Ca₆TiO₈ [Fm-3m, cubic] | r²SCAN, quasi-harmonic to first order | r²SCAN orientation-averaged coefficient of linear thermal expansion at room temperature: 11.02 ppm/°C | average linear thermal expansion coefficient from 300 to 1000 K calculated with r2SCAN: 12.5 ppm/°C | r2SCAN Grüneisen parameter γ at room temperature: 1.54 | r2SCAN thermal pressure coefficient at room temperature: 3.70 MPa/K
SrCaTi2Ge2O10 [P21] | r²SCAN+rVV10 | bulk modulus K: 122 GPa
Ti₃GeO₈ [C222, orthorhombic], gap: own | MPB, on r²SCAN | lower wavelength bound of a waveguide's anomalous-dispersion regime: 788 nm
ScPtAl [Pnma, orthorhombic] | the Boltzmann equation for a metal (r²SCAN, scaled by Ziman's formula, with PBEsol's spin-orbit correction) | phonon-limited resistivity at 77 K from the Ziman formula (r2SCAN, including any spin-orbit correction): 5.55 micro-ohm cm
Li₂PbHfF₈ [I-4, tetragonal] | PBE0 | ε(0): 10.9
zinc sulphide (ZnS) [P6₂22, hexagonal] | derived from AMSET without the carriers' screening of phonons (r²SCAN's bands fitted to HSE06's, with spin-orbit coupling), and from the phonons' Boltzmann equation (r²SCAN+rVV10) | n-type zT_max at 600 K with κ_lat extrapolated from 300 K: 0.053
Y₄Ir₃Ge [Amm2, orthorhombic] | r2SCAN meta-GGA | calculated density: 9.47 g/cm3 | formation energy with respect to competing phases: 37 meV atom⁻¹ | cohesive energy: 6.10 eV per atom | density of states at the Fermi level: 0.67 per eV per atom
barium zirconium silicate (BaZrSi₃O₉) [P-6c2, hexagonal] | r2SCAN meta-GGA | calculated density: 3.78 g/cm3 | formation energy with respect to competing phases: -10 meV atom⁻¹ | cohesive energy: 6.65 eV per atom; vs experiment: density 3.85 g/cm³ (bazirite, synthetic)
YPb₂ [Cmcm, orthorhombic] | the Boltzmann equation for a metal (on r²SCAN's electron-phonon coupling, with PBEsol's spin-orbit correction) | r2SCAN electron mean free path at room temperature, including any spin-orbit correction: 3.0 nm | phonon-limited electrical resistivity at room temperature: 65.79 micro-ohm cm | r2SCAN resistivity of a square wire of width 8 nm at room temperature, including any spin-orbit correction: 69.8 micro-ohm cm | r2SCAN Drude scattering time τ of electrons at room temperature, including any SOC correction: 4.2 fs | resistivity along the most resistive direction divided by that along the least resistive (r²SCAN, any spin-orbit correction included): 1.55 | minimum over directions of the phonon-limited resistivity ρ at room temperature (r2SCAN, with SOC correction if any): 53.04 micro-ohm cm
La₂SiP [Cmcm, orthorhombic] | HSE06 hybrid DFT | enthalpy of formation: -1.31 eV per atom
MgSiAsP [I2₁2₁2₁, orthorhombic] | r²SCANh | ε(0): 10.0
SrO₃ [Aea2, orthorhombic] | Boltzmann equation in r²SCAN | Wigner coherence term as a fraction of the total lattice thermal conductivity at room temperature (r2SCAN, Boltzmann transport): 11.37 % | lattice thermal conductivity anisotropy κ_max/κ_min at room temperature (r2SCAN): 1.2 | lowest directional κ_L at room temperature (r2SCAN): 2.20 W m⁻¹ K⁻¹ | mean relative phonon linewidth at room temperature (r2SCAN): 7.7 % | isotropic average of the lattice thermal conductivity tensor at room temperature (Boltzmann transport, r2SCAN meta-GGA): 2.45 W m⁻¹ K⁻¹
Li₂C₆N₉H₂Cl [P1, triclinic] | r2SCAN meta-GGA | ε_elec from r2SCAN: 3.75
In₃AlSb₄ [P-43m, cubic] | HSEsol | ion-clamped dielectric constant: 12.39 | min ω_opt(Γ): 43 cm^-1 | frequency of the highest optical mode at the Γ point (LO–TO splitting included): 307 cm^-1
SnSiC₂ [Pna2₁, orthorhombic] | r²SCAN+rVV10 | bulk modulus K: 183 GPa
SnSi3 [Pm-3m] | r2SCAN meta-GGA | bulk modulus K: 69 GPa
Ti₅In₄Al(111) surface [P4/mmm, tetragonal] | r2SCAN meta-GGA | workfunction: 3.99 eV
GaNb3O9 [Pmc21] | HSE06, with a core hole | HSE06 range of O 1s core-level binding energies over all sites: 0.92 eV
YWN₂ [P-1, triclinic] | r2SCAN meta-GGA | magnetic moment per atom: 0.00 Bohr magnetons per atom
NbNiSi [Pnma, orthorhombic] | phonons alone in r²SCAN, at 300 K | r2SCAN electron mean free path at room temperature, including any spin-orbit correction: 3.1 nm | ρ_ph(300 K) from r2SCAN with any SOC correction: 70.18 micro-ohm cm
Zn3BeTe4 [I-42m], (110) surface | r2SCAN meta-GGA | surface energy: 0.34 J/m2
orthorhombic calcium zirconate [Pnma, orthorhombic] | PBE0 | ε(0): 37.4; vs experiment: static permittivity 30 (orthorhombic perovskite)
Na₅TaO₅ [C2/c, monoclinic] | HSE06 hybrid DFT | theoretical band gap E_g: 4.12 eV
TlSe-type thallium monosulfide | r²SCAN+rVV10 | enthalpy of formation: -0.33 eV per atom; vs experiment: formation enthalpy -52.72 kJ/mol (298 K)